Calculated properties

Within HSE06@PBE, KAlZr₂O₆ [Amm2, #38] is found to have a theoretical band gap of 4.81 eV.
Within GGA-PBEsol, YNbO₄ [P2/c, #13] (under biaxial strain of +2% in the (010) plane) is found to have a volume of 12.3 Å³ per atom. In experiments on unstrained YNbO4 (C2/c), the volume is 12.36 Å³/atom (diffraction).
Within GGA-PBEsol, VCoSi [F4̄3m, #216] is found to have a lowest optical phonon at the zone centre (negative if imaginary) of 308.5 cm⁻¹.
Within GGA-PBEsol, Ca3ZrCAs2 [P-6m2] is found to have a volume of 23.7 Å³ per atom.
TaS [Pnma, #62] (same cell size and shape as VS) was studied in GGA-PBE, where its theoretical band gap equals 0.00 eV.
Within GGA-PBEsol, Na3SbS4 [I-43m] is found to have an energy of formation of -0.78 eV per atom.
Sc2BiFeO6 [R3] (+3% biaxial strain in the (11-20) plane) was studied in PET-OMat-S (machine-learned potential), where its energy relative to the unstrained cell equals 14.26 meV/atom and its mean in-plane stress, positive in tension equals 5.817 GPa.
Within GGA-PBEsol, GaAl₃As₄ [Amm2, #38] (under biaxial strain of -1.2% in the (100) plane) is found to have a lattice constant a of 4.049 Å, a lattice constant b of 7.934 Å, a lattice constant c of 11.21 Å, a density of 4.155 g/cm³, a mean distance to the nearest neighbour of 2.438 Å and a shortest distance from As to its first shell of neighbours of 2.436 Å.
HfTaO4 [Cmmm] was studied in MACE-MPA-0 (machine-learned potential), where its volume equals 12.4 Å³ per atom.
CoCuAl [P3m1, #156] was studied in GGA-PBEsol, where its volume equals 11.9 Å³ per atom.
Ni₃Ir [Pmm2, #25] (same cell size and shape as Ru₃Ir) was studied in GGA-PBEsol, where its mean distance to the nearest neighbour equals 2.631 Å and its mean distance from the Ni site to its 12 nearest neighbours equals 2.673 Å.
Within GGA-PBEsol, InGaN₂ [P4̄m2, #115] is found to have a volume of 13.3 Å³ per atom.
open-framework Si (Si24) was studied in vdW-DF-C09, where its shear modulus (Hill average) equals 43.75 GPa, its Young's modulus (Hill average) equals 110.7 GPa, its Poisson's ratio (Hill average) equals 0.265, its Vickers hardness (empirical estimate) equals 6.607 GPa and its longitudinal speed of sound in a polycrystal equals 8.060 km/s. In the lab, Si (Fd-3m) shows a shear modulus of 64 GPa (300 K) and a longitudinal speed of sound of 9.04 km/s. In the lab, Si (amorphous) shows a Poisson's ratio of 0.22 (298 K). In the lab, Si (cubic, Fd-3m) shows a Knoop hardness of 1150 kgf/mm² (298 K). In the lab, Si (phase not stated) shows a Young's modulus of 165 GPa (melt-infiltrated phase in composite matrix, nanoindentation).
Ge₂STe [Pm, #6] (under biaxial strain of -0.8% in the (001) plane) was studied in LDA, where its volume equals 23.1 Å³ per atom.
Within rigid-ion Morse (force field), cubic BaTiO₃ [Pm3̄m, #221] (under biaxial strain of +1.2% in the (111) plane) is found to have a volume of 13.1 Å³ per atom. In the lab, unstrained BaTiO3 (Pm-3m) shows a volume of 12.86 Å³/atom (diffraction).
Within HSEsol, a sheet of CoBiSbTe4 is found to have a theoretical band gap of 0.00 eV.
La₃Ta₂N₃O₄ [I4̄m2, #119] (uniaxial strain ∥ [110]: -2.25%) was studied in GGA-PBE, where its density of states within about 0.4 eV of the Fermi level equals 0.263 states/eV per atom.
HfPtCl6 [P312] (at 3 GPa) was studied in PBE+D3(BJ), where its lattice constant a equals 5.932 Å, its lattice constant c equals 5.538 Å, its density equals 5.767 g/cm³, its mean distance to the nearest neighbour equals 2.454 Å and its mean distance from the Pt site to its 6 nearest neighbours equals 2.505 Å.
B₂NP [Pmm2, #25] was studied in PBE+D3(BJ), where its lattice constant a equals 2.825 Å, its lattice constant b equals 6.738 Å, its lattice constant c equals 5.032 Å, its density equals 2.309 g/cm³ and its mean distance to the nearest neighbour equals 1.557 Å.
TaVO₅ [Cmcm, #63] was studied in optB86b-vdW+U, where its theoretical smallest direct gap equals 1.306 eV.
Na3PaF8 [I4/mmm] (+1.2% uniaxial strain along [001]) was studied in r²SCAN+rVV10, where its theoretical band gap equals 4.97 eV.
Within PET-OMat-S (machine-learned potential), Al₇PAs₆ [Imm2, #44] (under biaxial strain of +0.5% in the (001) plane) is found to have a volume of 23.3 Å³ per atom.
NbN [I4₁md, #109] (under biaxial strain of -2.25% in the (001) plane) was studied in r²SCAN (remark: without LO-TO splitting), where its top optical phonon equals 599 cm⁻¹.
Within GGA-PBE, ZnFeNiO₄ [Imma, #74] is found to have a net moment of 0.00 μB per atom.